First-principles data

When the neutral bromine vacancy in orthorhombic CsI<sub>2</sub>Br (cesium bromodiiodide) (Pnma) (32-atom simulation cell) is calculated with r²SCAN+D3(BJ), the calculated largest spacing between adjacent energy levels near the Fermi level is 1.038 eV and the calculated HOMO-LUMO energy gap ΔE<sub>HL</sub> is 1.038 eV.

Experiment gives undoped CdSnO3 (ilmenite, R-3) a band gap of 3.07 eV. When a zirconium atom occupying a tin lattice site in ilmenite cadmium metastannate (12.5% Zr doping) is calculated with PBEsol, the calculated largest spacing between adjacent energy levels near the Fermi level is 1.350 eV and the calculated HOMO-LUMO energy gap ΔE<sub>HL</sub> is 1.350 eV.

We ran mTASK on S substituting for O (site 3 of 4) in beta-Sr2SiO4 (P21/c) (1 in 16) and found that its calculated largest spacing between adjacent energy levels near the Fermi level is 7.337 eV and its calculated HOMO-LUMO energy gap ΔE<sub>HL</sub> is 7.337 eV.

When a neutral germanium-on-tin antisite defect in cubic Cd<sub>4</sub>SnGeO<sub>8</sub> (F-43m) (56-atom simulation cell) is calculated with HSE06, the calculated largest spacing between adjacent energy levels near the Fermi level is 2.023 eV and the calculated HOMO-LUMO energy gap ΔE<sub>HL</sub> is 2.023 eV.

When a neutral aluminum-on-gallium antisite defect (site 5 of 6) in monoclinic Ga<sub>6</sub>AlBAs<sub>8</sub> (Pm) (64-atom simulation cell) is calculated with r2SCAN, the calculated largest spacing between adjacent energy levels near the Fermi level is 0.614 eV and the calculated HOMO-LUMO energy gap ΔE<sub>HL</sub> is 0.614 eV.

In the lab, LaAlO3 (R-3c) shows a band gap of 5.6 eV (single crystal, optical measurement). We ran CAM-B3LYP on rhombohedral LaAlO3 (R-3c) and found that its calculated largest spacing between adjacent energy levels near the Fermi level is 8.608 eV and its calculated HOMO-LUMO energy gap ΔE<sub>HL</sub> is 8.608 eV.

We ran HSE06 on an arsenic atom occupying a sulfur lattice site in monoclinic KAuCdS<sub>2</sub> (P2/c) (1 out of 12) and found that its calculated largest spacing between adjacent energy levels near the Fermi level is 1.496 eV, its calculated HOMO-LUMO energy gap ΔE<sub>HL</sub> is 1.218 eV, its net spin magnetic moment per cell is 1 μ_B and its maximum local spin moment is 0.322 μ_B.

When hexagonal LiBaBi (P6<sub>3</sub>/mmc) is calculated with TPSSh, the calculated largest spacing between adjacent energy levels near the Fermi level is 0.924 eV and the calculated HOMO-LUMO energy gap ΔE<sub>HL</sub> is 0.924 eV.

When a neutral native cadmium interstitial in orthorhombic Sr<sub>2</sub>CdO<sub>3</sub> (Imm2) (30-atom simulation cell) is calculated with HSE06, the calculated largest spacing between adjacent energy levels near the Fermi level is 1.407 eV and the calculated HOMO-LUMO energy gap ΔE<sub>HL</sub> is 1.407 eV.

When a tellurium atom occupying an iodine lattice site in tetragonal CsRbBrI (P4/mmm) (12.5% Te doping) is calculated with LDA, the calculated largest spacing between adjacent energy levels near the Fermi level is 2.759 eV and the calculated HOMO-LUMO energy gap ΔE<sub>HL</sub> is 0.000 eV.

When a molybdenum atom occupying a phosphorus lattice site in tetragonal PH<sub>4</sub>I (P4/nmm) (1 out of 8) is calculated with r²SCAN+D3(BJ), the calculated largest spacing between adjacent energy levels near the Fermi level is 1.717 eV and the calculated HOMO-LUMO energy gap ΔE<sub>HL</sub> is 1.717 eV.

When KRhSe2 (R-3m) is calculated with HSE06, the calculated largest spacing between adjacent energy levels near the Fermi level is 1.817 eV and the calculated HOMO-LUMO energy gap ΔE<sub>HL</sub> is 1.817 eV.

We ran HSE06 on triclinic PbSnSTe (P-1) and found that its calculated largest spacing between adjacent energy levels near the Fermi level is 0.397 eV and its calculated HOMO-LUMO energy gap ΔE<sub>HL</sub> is 0.397 eV.

In experiments on TiS2 (P-3m1), the optical gap is 0.7 eV (C6 (CdI2 type), 298 K, near-stoichiometric, slightly Ti-rich). When 1T-TiS2 (P-3m1) is calculated with HSE06, the calculated largest spacing between adjacent energy levels near the Fermi level is 0.608 eV and the calculated HOMO-LUMO energy gap ΔE<sub>HL</sub> is 0.608 eV.

When monoclinic MgAl<sub>2</sub>GeO<sub>6</sub> (C2/c) is calculated with DD-r²SCANH, the calculated largest spacing between adjacent energy levels near the Fermi level is 6.684 eV and the calculated HOMO-LUMO energy gap ΔE<sub>HL</sub> is 6.684 eV.

We ran Hartree-Fock on a phosphorus atom occupying a sulfur lattice site (2-fold site) in monoclinic PtGeS<sub>2</sub>Se (C2/m) (5% P doping) and found that its calculated largest spacing between adjacent energy levels near the Fermi level is 8.183 eV and its calculated HOMO-LUMO energy gap ΔE<sub>HL</sub> is 8.183 eV.

Measurements on undoped PbO (phase not stated) find a band gap of 2.8 eV. When a bismuth atom occupying a lead lattice site (site 2 of 2) in orthorhombic PbO (lead(II) oxide) (P2<sub>1</sub>2<sub>1</sub>2<sub>1</sub>) (1 out of 16) is calculated with r²SCAN+rVV10, the calculated largest spacing between adjacent energy levels near the Fermi level is 2.023 eV and the calculated HOMO-LUMO energy gap ΔE<sub>HL</sub> is 0.000 eV.

In the lab, undoped ZnSe0.5Te0.5 (alloy, F-43m) shows a band gap of 2.12 eV. We ran evGW0@r²SCAN on a sulfur atom occupying a tellurium lattice site (site 2 of 3) in monoclinic Zn<sub>2</sub>SeTe (Cm) (1 out of 9) and found that its calculated largest spacing between adjacent energy levels near the Fermi level is 2.082 eV and its calculated HOMO-LUMO energy gap ΔE<sub>HL</sub> is 2.082 eV.

We ran r²SCAN+rVV10 on a silicon atom occupying a tellurium lattice site (next to 6 Sb) in rhombohedral GeSb<sub>2</sub>Te<sub>4</sub> (GST124) (R3m) (1 out of 28) and found that its calculated largest spacing between adjacent energy levels near the Fermi level is 0.237 eV and its calculated HOMO-LUMO energy gap ΔE<sub>HL</sub> is 0.000 eV.

When Ag substituting for Mg in MgCd2HgS4 (Pm) (1 in 4) is calculated with HSE06, the calculated largest spacing between adjacent energy levels near the Fermi level is 1.788 eV and the calculated HOMO-LUMO energy gap ΔE<sub>HL</sub> is 0.000 eV.

When In0.5Ga0.5N (alloy, wurtzite, P63mc) is measured, the band gap is 1.75 eV (film, 295 K, optical absorption). We ran HISS on InGaN2 (Pc) and found that its calculated largest spacing between adjacent energy levels near the Fermi level is 2.355 eV and its calculated HOMO-LUMO energy gap ΔE<sub>HL</sub> is 2.355 eV.

When a neutral tin-on-germanium antisite defect (site 1 of 3) in monoclinic SnGe<sub>4</sub>O<sub>9</sub> (C2) (28-atom simulation cell) is calculated with HSE06, the calculated largest spacing between adjacent energy levels near the Fermi level is 4.611 eV and the calculated HOMO-LUMO energy gap ΔE<sub>HL</sub> is 4.611 eV.

We ran PBEsol+D3 on a neutral O vacancy (next to 3 Cd and 1 Sn) in CdSnO2 (P1) (24-atom cell) and found that its calculated largest spacing between adjacent energy levels near the Fermi level is 0.762 eV and its calculated HOMO-LUMO energy gap ΔE<sub>HL</sub> is 0.762 eV.

We ran DD-r²SCANH on a mercury atom occupying a cadmium lattice site (site 1 of 2) in orthorhombic MgCd<sub>3</sub>Te<sub>4</sub> (Pmm2) (1 out of 12) and found that its calculated largest spacing between adjacent energy levels near the Fermi level is 2.217 eV and its calculated HOMO-LUMO energy gap ΔE<sub>HL</sub> is 2.217 eV.